Computed values

r2SCAN+rVV10 gives Cd5Ga2Se8 (I-4m2) an electron effective mass of 0.14 m_e.
r2SCAN+rVV10 gives monoclinic Rb₂ZrCl₈ (C2/m) an electron effective mass of 2.00 m_e.
r2SCAN gives orthorhombic Tb₃ReO₇ (Amm2) an electron effective mass of 22.00 m_e.
r2SCAN gives HoScO3 (Pnma) an electron effective mass of 2.90 m_e.
r2SCAN+U+rVV10 predicts that orthorhombic Mn(OH)Cl (Pnma) has an electron effective mass of 0.39 m_e.
r2SCAN+rVV10 gives monoclinic ordered LiInSe₁.₅S₀.₅ (C2) an electron effective mass of 0.28 m_e.
r2SCAN+U gives Ba2CrO4 (P21/c) an electron effective mass of 1.50 m_e.
r2SCAN gives TbY4N5 (I4/mmm) an electron effective mass of 0.22 m_e.
r2SCAN+U predicts that monoclinic TlCr₃O₈ (C2/m) has an electron effective mass of 4.50 m_e.
r2SCAN gives BiScIn2O6 (R3) an electron effective mass of 1.60 m_e.
r2SCAN gives monoclinic K₂CaP₂O₆ (C2/m) an electron effective mass of 0.72 m_e.
r2SCAN gives rhombohedral Li₆TlNbO₆ (R-3m) an electron effective mass of 1.10 m_e.
r2SCAN+rVV10 predicts that tetragonal Tl₄CdI₆ (P4/mnc) has an electron effective mass of 0.35 m_e.
r2SCAN gives rhombohedral AcGa₃(BO₃)₄ (R32) an electron effective mass of 0.56 m_e.
r2SCAN predicts that monoclinic Zn₃InGaO₆ (Cm) has an electron effective mass of 0.23 m_e. In experiments on Zn3InGaO6 (R-3m), the electron mass is 0.2 m_e (Seebeck coefficient against carrier density).
r2SCAN gives cubic K₂BiPaO₆ (Fm-3m) an electron effective mass of 0.66 m_e.
r2SCAN predicts that SrPd4O8 (R-3m) has an electron effective mass of 5.40 m_e.
r2SCAN predicts that tetragonal Li₄Am(BO₃)₂ (P4₂/mnm) has an electron effective mass of 0.60 m_e.
r2SCAN predicts that cubic Cm₂Zr₂O₇ (Fd-3m) has an electron effective mass of 0.63 m_e.
r2SCAN+U+rVV10 gives trigonal WO₃N₂H₄ (P3₂21) an electron effective mass of 2.00 m_e.
r2SCAN+rVV10 gives C12H16N2O3 (P-1) an electron effective mass of 2.70 m_e.
r2SCAN gives monoclinic Li₃Mg₂AuO₆ (C2/m) an electron effective mass of 2.10 m_e.
r2SCAN+rVV10 gives monoclinic C₁₃H₇F₄N (P2₁) an electron effective mass of 5.60 m_e.
r2SCAN+rVV10 gives C11H15N3O5 (P-1) an electron effective mass of 4.50 m_e.